Computed values

Compound, Space group, System, Method, Remark, Result, expt.
HgGaSbTe, R3m, -, r2SCAN+rVV10, without scattering by electrons, "lattice thermal conductivity along the a axis at 300 K from the Boltzmann transport equation with r2SCAN 2.13 W m⁻¹ K⁻¹; κL along b at 300 K (r2SCAN, phonon BTE) 2.13 W m⁻¹ K⁻¹; lattice thermal conductivity along the c axis at 300 K (BTE, r2SCAN) 1.15 W m⁻¹ K⁻¹; isotropic average of the lattice thermal conductivity tensor at 300 K without isotopic disorder (phonon Boltzmann equation, r2SCAN meta-GGA) 1.82 W m⁻¹ K⁻¹; max. principal κL (300 K, BTE, r2SCAN) 2.13 W m⁻¹ K⁻¹", -
lead fluoride sulfate, C2/c, -, r2SCAN+rVV10, -, mass per unit volume 7.10 g/cm^3; energy above the convex hull of competing phases -1 meV per atom; atomisation energy per atom 4.42 eV per atom, "density 6.96 g/cm³ (grandreefite, single crystal, calculated from X-ray cell)"
Ta3VS6 (tantalum vanadium sulfide), P6_322, -, r2SCAN+rVV10, -, atomic volume 17.4 Å³/atom, -
Zn2VN3 (zinc vanadium nitride), Cmc2_1, -, "Kwant, on bands from HSE06 with spin-orbit coupling", "or less, for an indirect gap, without phonons", forward peak current density of the tunnel junction -6 log₁₀ of A/cm²; tunneling current density at 0.3 V reverse bias -6 log₁₀ of A/cm², -
Ag2ZnSiTe4, I-42m, -, perturbation theory (r2SCAN), -, ion-clamped dielectric constant passed to AMSET 9.7, -
Hf2Ga, I4/mcm, -, DFT-r2SCAN, -, atomic volume 19.6 Å³/atom, volume 19.74 Å³/atom (diffraction)
La4O (lanthanum oxide), Pm-3m, -, DFT-r2SCAN, -, bulk modulus 47 GPa, -
HfAs (hafnium arsenide), Fm-3m, -, DFT-r2SCAN, -, modulus of rigidity 68 GPa; modulus of elasticity in tension 176 GPa, -
K2LiNbSe4 (potassium lithium niobium selenide), Fddd, -, r2SCAN+rVV10, -, net magnetization 0.00 Bohr magnetons per atom, -
chalcopyrite AISe, I-42d, -, DFT-HSE06, -, electron Fermi-surface complexity factor calculated with the HSE06 hybrid functional 0.9; minimum eigenvalue of the electron effective mass tensor at the HSE06 level 0.10 m_0; HSE06 electron effective mass along the heaviest direction 0.11 m_0; smallest HSE06 direct gap between the first and second conduction bands near the band edge 2.36 eV; assured Fermi surface complexity factor for electrons from HSE06 0.9; assured electron density-of-states effective mass (HSE06) 0.10 m_0, -
beta-mercury(II) chromate, -, -, DFT-r2SCAN, -, "max. principal κL (300 K, BTE, r2SCAN) 2.05 W m⁻¹ K⁻¹", -
LiTCB, P-43m, -, phonons at Γ and the response to a field (r2SCAN), -, static dielectric constant used in AMSET 2.7; polar phonon effective energy ħω_eff 45 meV, -
TcCuAl2 intermetallic, Fm-3m, -, DFT-r2SCAN, -, enthalpy of formation -0.30 eV per atom, -
Sr5As3Cl, P6_3/mcm, -, DFT-HSE06, -, calculated min. direct gap 1.17 eV, -
Ca6TiO8 (calcium titanium oxide), Fm-3m, -, r2SCANh, -, high-frequency dielectric constant 3.43; frequency of the lowest Γ-point optical mode 133 1/cm; highest Γ-point phonon frequency including LO–TO splitting 626 1/cm, -
CaB2C2, I4/mcm, -, DFT-HSE06, -, calculated band gap 1.01 eV, -
bismuth orthosilicate, I-43d, -, DD-r2SCANH with spin-orbit coupling, -, excess of the smallest direct bandgap over the fundamental bandgap at the DD-r2SCANH level 0.07 eV, -
bismuth(III) azide, P-1, -, r2SCAN+rVV10, -, enthalpy of formation 0.53 eV per atom, -
Sr2SnBi2 intermetallic, Immm, -, r2SCAN+rVV10, -, ratio of the second-largest to the largest principal plasma energy 0.67; flat-surface absorptance averaged over the solar spectrum 51 %; light transmittance τv of a layer of thickness 200 nm under daylight illumination 0.00 %; localised surface plasmon Q factor (−ε1/ε2) for 555 nm light 0.00; R at 555 nm 51 %; difference in %R between polarizations (λ = 555 nm) 39 points, -
FeTiSbO6, P4_2nm, -, r2SCAN+U, -, calculated min. direct gap 2.16 eV, -
LiY6Ni2 intermetallic, Immm, -, DFT-PBEsol, -, atomic volume 24.3 Å³/atom, -
(210) ordered Mg0.5Cd0.5Se surface, Pna2_1, -, DFT-r2SCAN, -, E_surf 0.41 J/m², -
thortveitite-type indium pyrosilicate, -, "temperature: 300, grain: 20, mass of: In, mass: 45.0", "Boltzmann equation in the hybrid HSE06, with In's mass set to 45", -, "κC/(κP + κC) at T = 300 K (phonon BTE, HSE06, mass substitution on one element) 4.03 %; four-phonon scattering fraction for heat-carrying phonons at 300 K (BTE, HSE06, one element's mass changed) 11.7 %; phonon mean free path at 50% cumulative lattice thermal conductivity at 300 K (BTE, HSE06, one element's mass changed) 50.0 nm; κ_lat(300 K) along the a axis from the BTE with HSE06 force constants and mass substitution on one element 9.74 W m⁻¹ K⁻¹; BTE-calculated LTC along the b axis at 300 K using the HSE06 hybrid functional with one element assigned a different mass 10.23 W m⁻¹ K⁻¹; lattice thermal conductivity along the c axis at 300 K (BTE, HSE06) with the atomic mass of one element altered 12.52 W m⁻¹ K⁻¹", -
Mg3OsO6 (magnesium osmium oxide), R-3, (11-23)-oriented surface, DFT-r2SCAN, -, E_surf 1.25 J/m², -